First-principles data

- Nb2MoN3 in P-6m2: PBE (remark: doubtful: it includes the strain energy of another functional's geometry) enthalpy of formation -0.86 eV atom⁻¹
- Rb2RuHgF6 in Fm-3m: PBEsol enthalpy of formation -1.97 eV atom⁻¹
- Cd₆S₃Se₂Te in P3m1, no. 156: r2SCAN (remark: doubtful: it includes the strain energy of another functional's geometry) enthalpy of formation -0.71 eV atom⁻¹
- WO₃ in P4̄2₁m, no. 113: r2SCAN (remark: doubtful: it includes the strain energy of another functional's geometry) enthalpy of formation -2.30 eV atom⁻¹ [expt.: WO3 (P21/c): formation enthalpy = -842.9 kJ/mol]
- W2MoO9 in Cmmm: LDA (remark: doubtful: it includes the strain energy of another functional's geometry) enthalpy of formation -2.39 eV atom⁻¹
- CoSb3 in Im-3: PET-OMat-S (machine-learned potential) enthalpy of formation -0.17 eV atom⁻¹ [expt.: formation enthalpy = -15 kcal/mol (298 K)]
- B82 Ni₂In: PBEsol enthalpy of formation -0.04 eV atom⁻¹
- Cu2ZnSnS4 in I-4: MACE-MPA-0 (machine-learned potential) enthalpy of formation -0.46 eV atom⁻¹ [expt.: formation enthalpy = -467.6 kJ/mol]